Computed values

Compound, Space group, System, Theory, Remark, Volume [Å³ per atom], expt.
Pt3NiSi4, Pm, -1% biaxial strain in the (001) plane, MACE-MPA-0 (machine-learned potential), -, 14.4, -
Ti2WFe9, "R3m, #160", -, DFT-PBE, -, 12.4, -
cubic HfO2, Fm-3m, at 16 GPa, DFT-PBEsol, doubtful, 10.2, HfO2 (Fm-3m) at ambient pressure: volume 11.15 Å³/atom (diffraction)
TaNb2WSi4, R3m, -, DFT-PBE, -, 16.8, -
Hg5S4Se, "I-4m2, #119", -, DFT-PBEsol, -, 26.2, -
Si2GeO6, "C2, #5", -, MACE-MPA-0+D3(BJ) (machine-learned potential), -, 13.0, -
GaAl2PAs2, P3m1, +0.75% biaxial strain in the (0001) plane, rSCAN, -, 22.3, -
In4GaAlN6, Cm, +1% uniaxial strain along [001], PET-OMAD-S (machine-learned potential), -, 13.9, -
nisbite (nickel diantimonide), -, -, DFT-PBEsol, -, 20.6, volume 19.00 Å³/atom (diffraction)
Ti2TaCu3, "P3m1, #156", at a pressure of 10 GPa, PET-MAD-S 1.6 (machine-learned potential), -, 13.7, -
RuNi3Si8, "Cmmm, #65", "biaxial ε∥ = -0.5%, (001) plane", GFN1-xTB (tight binding), -, 15.2, -
WTi3C4, "R-3m, #166", "biaxial ε∥ = -1%, (0001) plane", DFT-PBEsol, -, 9.8, -
beta-silicon nitride, -, starting from the P63/m structure, DFT-PBE, -, 10.6, "volume 10.40 Å³/atom (295 K, diffraction)"
Au4InAg, "R3, #146", "biaxial ε∥ = -1%, (0001) plane", SevenNet-l3i5 (machine-learned potential), -, 18.7, -
Sm2Co2Pd, "Pmc2_1, #26", -, DFT-PBE, -, 19.2, -
Ge2Si, "Imm2, #44", at a pressure of 4 GPa, Tersoff (force field), -, 20.8, -
cesium hexafluorosilicate, "Fm-3m, #225", +1% [111] uniaxial strain, DFT-PBEsol, -, 19.3, unstrained Cs2SiF6 (Fm-3m): volume 19.52 Å³/atom (diffraction)
Cd4SSeTe2, Pm, -, PET-OMat-S+D3(BJ) (machine-learned potential), -, 30.7, -
Ir2PtNiSi4, Pm, -, DFT-PBE, -, 14.2, -
HfNbN2, "P-6m2, #187", +2% [11-20] uniaxial strain, DFT-PBEsol, -, 11.0, -
MgZn3O4, "Pm, #6", -, DFT-PBE, -, 12.3, -
zirconium tetrachloride, "P2/c, #13", -3% [100] uniaxial strain, PBE+D3(BJ), -, 27.3, unstrained ZrCl4 (P2/c): volume 27.82 Å³/atom (diffraction)
strontium gallium tantalate, "I4/m, #87", -, DFT-PBEsol, -, 12.2, "volume 12.27 Å³/atom (298 K, diffraction)"
Hf2WTiO8, "Cmmm, #65", -, PET-OMat-S (machine-learned potential), -, 12.2, -